PtHg2GaPb2 (R-3m), Zn substituting for Ga, 1 in 4
functional: PBE
near-Fermi-level density of states (DOS, window half-width ≈ 0.4 eV): 0.374 states/eV per atom

In2GaP3 (Imm2), (100) surface, 4.0 Å film
functional: LDA
specific surface energy: 0.68 J/m2

tetragonal Pt3Al (I4/mcm)
functional: PBEsol
theoretical band-gap energy: 0.00 eV

monoclinic BiSbS3 (Cm), two-dimensional (2D) nanosheet, 1 monolayer
functional: PBE+D3(BJ)
cleaving energy: 0.34 J/m2

tetragonal BaTiO3 (P4mm)
functional: rigid-ion Morse (force field)
remark: doubtful
V/N: 12.8 A^3/atom
experiment: volume = 12.86 Å³/atom (diffraction)

AlInGa4Se3S3 (Cm)
functional: LDA
V/N: 23.0 A^3/atom

Sc2Ga4YAlN8 (I-4m2)
functional: PBEsol
ΔHf: -0.99 eV/atom

rhombohedral MgSiN2 (11-20) surface (R3m), film thickness 9.3 Å
functional: SevenNet-0 (machine-learned potential)
specific surface energy: 0.92 J/m2

orthorhombic Cs3HF2 (Immm), neutral V_Cs center (site 2 of 2), 30-atom cell, chemical potentials of the pure elements
functional: PBEsol
defect formation energy: 2.77 eV

orthorhombic Fe2Co (Fmmm)
functional: PBE
theoretical band-gap energy: 0.00 eV

trigonal ordered In0.5Al0.5Sb (P3m1), P_Sb center (site 3 of 6), 1 out of 18
functional: PBE
theoretical width of the largest electronic gap close to EF: 0.395 eV
theoretical E_gap (HOMO-LUMO): 0.395 eV

CePtSi2 (Cmcm), (001) surface, 6.4 Å film
functional: MACE-MPA-0 (machine-learned potential)
specific surface energy: 1.15 J/m2

trigonal Pt6TiSi2 (P3), Sb_Si center (site 1 of 2), 1 out of 6
functional: PBEsol
near-Fermi-level density of states (DOS, window half-width ≈ 0.4 eV): 0.289 states/eV per atom

tetragonal Ti2Rh (I4/mcm)
functional: TPSS
near-Fermi-level density of states (DOS, window half-width ≈ 0.4 eV): 1.462 states/eV per atom

trigonal HfTi2N3 (P-3m1)
functional: LDA
near-Fermi-level density of states (DOS, window half-width ≈ 0.4 eV): 0.372 states/eV per atom

A7 P
functional: LDA
remark: doubtful: differences from other cells or methods may come from unequal k-meshes, smearings or other settings
bulk modulus: 69 GPa
experiment: bulk modulus = 46 GPa (rhombohedral, powder, high-pressure phase, extrapolated to zero pressure, diamond anvil XRD)